DFT results

paraelectric SbSI
functional: PET-MAD-S 1.6+D3(BJ) (machine-learned potential)
volume: 30.0 Å³/atom
experiment: volume 29.49 Å³/atom (diffraction)

AgCuAl (P3m1), at 9 GPa
functional: r²SCAN
volume: 13.8 Å³/atom

W$_3$MoO$_{12}$ (P4/mmm), -1.2% biaxial strain in the (110) plane
functional: SevenNet-0 (machine-learned potential)
volume: 14.2 Å³/atom

rhombohedral BiAlO$_3$, -1.5% biaxial strain in the (0001) plane
functional: r²SCAN
volume: 10.8 Å³/atom

Sn2GeSi2 (Imm2), -1.2% uniaxial strain along [100]
functional: LDA
volume: 24.7 Å³/atom

L10 NiFe (P4/mmm)
functional: GGA-PBEsol
volume: 10.8 Å³/atom
experiment: volume 11.49 Å³/atom (diffraction)

double perovskite MgLa$_2$ZrO$_6$, -0.75% uniaxial strain along [100]
functional: GGA-PBEsol
volume: 13.0 Å³/atom

Cd$_4$ZnO$_5$ (I4/m)
functional: GGA-PBE
volume: 13.0 Å³/atom

Co3MnSiO7 (P63)
functional: PBE+U
volume: 10.7 Å³/atom

Ga2Al2B3As7 (I-4m2)
functional: PET-MAD-S 1.6 (machine-learned potential)
volume: 18.7 Å³/atom

Hf$_2$AuAl$_3$ (R$\bar{3}$m)
functional: vdW-DF-cx
volume: 17.3 Å³/atom

W$_2$CSi (R$\bar{3}$m), at 1.5 GPa
functional: GGA-PBEsol
volume: 12.5 Å³/atom

SnGe$_3$O$_8$ (C2/m), +1% uniaxial strain along [001]
functional: LDA
volume: 9.9 Å³/atom

BaSrTiSnO$_6$ (Pmmm)
functional: LDA+U
volume: 12.8 Å³/atom

MgBeZn2S4 (R3m), +2.4% uniaxial strain along [1-100]
functional: PET-MAD-S 1.6 (machine-learned potential)
volume: 19.2 Å³/atom

AuSn$_4$ (Ccce), +2.4% uniaxial strain along [001]
functional: PET-OMAD-S (machine-learned potential)
volume: 25.0 Å³/atom
experiment: unstrained AuSn4 (Aea2): volume 24.84 Å³/atom (diffraction)

HfTi$_3$Si$_4$ (Pm), +1.2% biaxial strain in the (001) plane
functional: GGA-PBE
volume: 15.7 Å³/atom

TiVO$_4$ (P$\bar{4}$2$_1$m), -1% uniaxial strain along [001]
functional: GGA-PBEsol
volume: 9.9 Å³/atom

Si$_5$C$_3$ (Pm), -1% uniaxial strain along [100]
functional: GFN1-xTB (tight binding)
volume: 13.7 Å³/atom

InBPBi (Pmm2)
functional: MACE-MPA-0 (machine-learned potential)
remark: doubtful: it relaxed to a cell whose proportions differ from the given one's by over 8%
volume: 23.4 Å³/atom

Hf$_2$Nb$_2$TiC$_5$ (I4mm), at 4 GPa
functional: PET-OMat-S (machine-learned potential)
volume: 11.5 Å³/atom

TbAu2In (Fm-3m, no. 225)
functional: GGA-PBE
volume: 21.8 Å³/atom
experiment: volume 20.65 Å³/atom (diffraction)

SnSi5Ge6 (Pm), -1.6% uniaxial strain along [100]
functional: GFN1-xTB (tight binding)
volume: 23.6 Å³/atom

rocksalt MgO
functional: MACE-MPA-0 (machine-learned potential)
volume: 9.6 Å³/atom
experiment: volume 9.35 Å³/atom (300 K, diffraction)

Ga5AsSb4 (R3m), +1% biaxial strain in the (10-10) plane
functional: PET-MAD-S 1.6 (machine-learned potential)
volume: 28.1 Å³/atom

HfWO$_5$ (Pm)
functional: PET-OMAD-S (machine-learned potential)
volume: 13.6 Å³/atom

RuO2 (Fm-3m)
functional: GGA-PBE
volume: 9.5 Å³/atom
experiment: RuO2 (P42/mnm): volume 10.45 Å³/atom (diffraction)

AgAl (P$\bar{6}$m2), -1% biaxial strain in the (0001) plane
functional: TPSS
volume: 16.3 Å³/atom
experiment: unstrained AgAl (R-3m): volume 17.18 Å³/atom (diffraction)

FeCoB$_2$ (Pmc2$_1$), +1.6% uniaxial strain along [001]
functional: GGA-PBE
volume: 7.9 Å³/atom

ZrPtGe$_2$Si$_2$ (C2)
functional: r2SCAN+rVV10
volume: 16.4 Å³/atom

CoCuAl$_3$ (P3m1)
functional: EAM (force field)
volume: 15.7 Å³/atom

MoReS$_2$Se$_2$ (P$\bar{6}$m2)
functional: PBE+D3(BJ)
volume: 18.6 Å³/atom